First-principles data

compound, space group, case, measured, theory, result
Sn2ZrS3Se3, P3m1, under biaxial strain of -1% in the (0001) plane, -, r²SCAN+D3(BJ), minimum optical phonon frequency ω_min at the Γ point (imaginary modes negative) 19.28 1/cm
Y2BaS3, P-3m1, -, -, SevenNet-l3i5 (machine-learned potential), minimum optical phonon frequency ω_min at the Γ point (imaginary modes negative) 75.10 1/cm
ZnPdPtHf, I-4m2, -, -, PBEsol, minimum optical phonon frequency ω_min at the Γ point (imaginary modes negative) 113.0 1/cm
alpha-quartz germanium(IV) oxide, P3121, under biaxial strain of -1.5% in the (0001) plane, "unstrained GeO2 (P42/mnm): electronic permittivity 4.4 (along c); unstrained GeO2 (crystalline, 4-coordinated Ge, P3121): refractive index 1.708 (at 589 nm, mean over crystal directions if anisotropic); unstrained GeO2 (hexagonal, P3121): size of the birefringence 0.04", r2SCAN, minimum optical phonon frequency ω_min at the Γ point (imaginary modes negative) 127.3 1/cm; ⟨ε_∞⟩ 2.990; long-wavelength index of refraction (isotropic average) 1.729; extraordinary minus ordinary refractive index 0.037
Ga2Ca3P4, C2/c, -, -, r2SCAN, minimum optical phonon frequency ω_min at the Γ point (imaginary modes negative) 76.44 1/cm; ⟨ε_∞⟩ 8.632; long-wavelength index of refraction (isotropic average) 2.938
In5P2As2Sb, Cm, -0.8% uniaxial strain along [100], -, r2SCAN, minimum optical phonon frequency ω_min at the Γ point (imaginary modes negative) 41.93 1/cm
AgZnNO4, I-4, -, -, PBEsol, minimum optical phonon frequency ω_min at the Γ point (imaginary modes negative) 50.08 1/cm
tetracobalt nitride (Co4N), Pm-3m, under biaxial strain of -1.5% in the (111) plane, -, SevenNet-0 (machine-learned potential), minimum optical phonon frequency ω_min at the Γ point (imaginary modes negative) 75.73 1/cm
GaInS2Se, Cm, under biaxial strain of +2.25% in the (001) plane, -, MACE-MPA-0 (machine-learned potential), minimum optical phonon frequency ω_min at the Γ point (imaginary modes negative) 26.76 1/cm
Zn2KBS3Cl2, R32, -, -, r²SCAN+D3(BJ)-ATM, minimum optical phonon frequency ω_min at the Γ point (imaginary modes negative) -25.46 1/cm; ⟨ε_∞⟩ 3.767; long-wavelength index of refraction (isotropic average) 1.941; extraordinary minus ordinary refractive index -0.230
nickel monosilicide (NiSi), P63/mmc, -, -, r2SCAN, minimum optical phonon frequency ω_min at the Γ point (imaginary modes negative) 182.0 1/cm
In3Al2N2As3, R3m, -, -, MACE-MPA-0 (machine-learned potential), minimum optical phonon frequency ω_min at the Γ point (imaginary modes negative) 33.91 1/cm